Simulation summary

We ran PBEsol on a (112̄0)-oriented InAlPAs surface [R3m, No. 160] (4.1 Å thick) and found that its theoretical smallest direct gap is 1.959 eV.

When the (110) surface of CsCl-type CsBr [Pm-3m] (9.0 Å film) is calculated with HSE06@PBE, the theoretical smallest direct gap is 4.947 eV. Experimentally, bulk CsBr (Pm-3m) has a band gap of 7.18 eV.

When an atomically thin sheet of MgSn₃O₄ [Amm2, No. 38] (1-layer) is calculated with HSE06@PBE, the theoretical smallest direct gap is 3.586 eV.

We ran HSE06@PBE on a (101̄1)-oriented hexagonal diamond Si surface (10.3 Å layer with hydrogen surface passivation) and found that its theoretical smallest direct gap is 1.847 eV. As measured, bulk Si (Fd-3m) has a smallest direct gap of 3.3 eV (approximate direct optical transition threshold).

We ran HSE06@PBE on an atomically thin sheet of SrBiS₂F [P4/nmm, No. 129] (thickness of 2 layers) and found that its theoretical smallest direct gap is 1.061 eV. In experiments on SrBiS2F (P4/nmm), the optical gap is 1.07 eV (at an unstated temperature, by optical absorption, on a powder).

We ran PBEsol0 on a (1 0 0)-oriented Ca₄P₂O surface [I4/mmm, No. 139] (11.3 Å thick) and found that its theoretical smallest direct gap is 1.331 eV.

When MgO [Fm-3m] is calculated with LDA, the theoretical smallest direct gap is 4.647 eV. In experiments on it, the band gap is 7.83 eV (rock salt).

We ran HSE06@PBE on a (0 0 1)-oriented KF surface [Fm3̄m, No. 225] (13.6 Å thick) and found that its theoretical smallest direct gap is 7.112 eV. As measured, bulk KF (NaCl structure, Fm-3m) has a band gap of 11.0 eV (approximate value).

When a (1 1 0)-oriented KNaSe surface [F4̄3m, No. 216] (12.9 Å thick) is calculated with HSE06@PBE, the theoretical smallest direct gap is 2.783 eV.

We ran PBE+D3(BJ) on a (0 1 0)-oriented GaAl₂N₃ surface [Imm2, No. 44] (18.7 Å thick) and found that its theoretical smallest direct gap is 2.650 eV. Experimentally, GaAl2N3 (alloy, P63mc) has a band gap of 4.87 eV (film, optical transmittance and reflectance).

When a (1 1 0)-oriented zinc-blende InP surface (4.2 Å thick) is calculated with PBE0@PBE, the theoretical smallest direct gap is 3.216 eV. When bulk InP (sphalerite, F-43m) is measured, the band gap is 1.35 eV (at Γ).

We ran rSCAN on rock-salt ScN and found that its theoretical smallest direct gap is 1.319 eV. In experiments on it, the smallest direct gap is 2.1 eV (rock-salt).

We ran LDA on a (112̄0)-oriented Zn₂STe surface [P3m1, No. 156] (6.1 Å thick) and found that its theoretical smallest direct gap is 2.187 eV.

When MgCd₂Zn₂Te₅ [R3m, No. 160] is calculated with PBEsol, the theoretical smallest direct gap is 0.780 eV.

When a (112̄0)-oriented wurtzite CdS surface (4.2 Å thick) is calculated with PBE, the theoretical smallest direct gap is 2.332 eV. In the lab, bulk CdS (P63mc) shows a band gap of 2.42 eV (bulk).

We ran HSE06@PBE on LiBeAs [P4/nmm, No. 129] and found that its theoretical smallest direct gap is 1.947 eV.

We ran HSE06@PBE on the (110) surface of CdZnTe2 [I-42d] (11.1 Å film) and found that its theoretical smallest direct gap is 2.249 eV.

When GaSBr [Pmmn] is calculated with PBE0@PBE, the theoretical smallest direct gap is 3.010 eV.

When a (1 0 0)-oriented ThOSe surface [P4/nmm, No. 129] (4.0 Å thick) is calculated with HSE06, the theoretical smallest direct gap is 3.979 eV. Measurements on bulk ThOSe (P4/nmm) find a band gap of 1.65 eV (single crystal, single-crystal optical absorption).

When a (101̄0)-oriented alpha-GaN surface (11.2 Å thick) is calculated with PBE+D4, the theoretical smallest direct gap is 1.474 eV. Experiment gives bulk GaN (wurtzite, P63mc) a band gap of 3.45 eV (298 K).

When a (0 0 1)-oriented cubic ZrOS surface (5.6 Å thick) is calculated with HSE06@PBE, the theoretical smallest direct gap is 3.713 eV.

When a (0 1 0)-oriented Al₂InGa₃Sb₆ surface [Cm, No. 8] (13.1 Å thick) is calculated with HSE03, the theoretical smallest direct gap is 1.207 eV.

When wolframite-type InNbO₄ is calculated with HSE06@PBE, the theoretical smallest direct gap is 5.149 eV.

We ran PBE0 on the (11-20) surface of ilmenite CdSnO3 [R-3] (11.0 Å film) and found that its theoretical smallest direct gap is 3.298 eV. When bulk CdSnO3 (ilmenite, R-3) is measured, the band gap is 3.07 eV.